DFT results

the ferroelectric orthorhombic hafnium oxide(100) surface (5.3 Å thin film) was studied in PBE, where its electron affinity equals 3.13 eV. When HfO2 (phase not stated) is measured, the electron affinity is 2.5 eV.
A sheet of PbO (space group P4/nmm) (4 layers) was studied in r²SCAN+rVV10, where its electron affinity equals 2.61 eV.
Within r²SCAN+rVV10, a 2D sheet of rhombohedral boron oxide (space group R3̄c) (4 ML) is found to have an electron affinity of 1.99 eV.
A (001) film of YbTe (about 12 Å thick, with Pb for the outermost Yb) was studied in PBEsol (remark: 4f levels left out), where its electron affinity equals 3.61 eV.
Within PBE, the (010) surface of GeSiN2O (space group Cc) (8.5 Å film) is found to have an electron affinity of 4.31 eV.
the cubic cadmium sulfide(110) surface (space group F4̄3m) (6.3 Å thin film) was studied in PBE, where its electron affinity equals 4.15 eV. When CdS (P63mc) is measured, the electron affinity is 4.8 eV (single crystal, photoemission).
the monoclinic AgPS₃(110) surface (space group C2/m) (5.7 Å thin film) was studied in PBE, where its electron affinity equals 4.14 eV.
Within r²SCAN+D3(BJ), a 2D sheet of BiSbTe₃ is found to have an electron affinity of 4.39 eV.
Within r2SCAN, the (001) surface of AgReO4 (space group I41/a) (8.5 Å film) is found to have an electron affinity of 5.17 eV.
Within HSE06@PBE, the rhombohedral GaAlO₃(112̄0) surface (space group R3c) (7.4 Å thin film) is found to have an electron affinity of 4.59 eV.
A 2D sheet of orthorhombic Ti₄N₄Cl₃Br (space group Fmm2) (1-layer-thick film) was studied in PBE+D3(BJ) (remark: doubtful), where its electron affinity equals 5.91 eV.
the orthorhombic BGaAlP₃(010) surface (space group Imm2) (3.6 Å thin film) was studied in PBEsol, where its electron affinity equals 4.00 eV.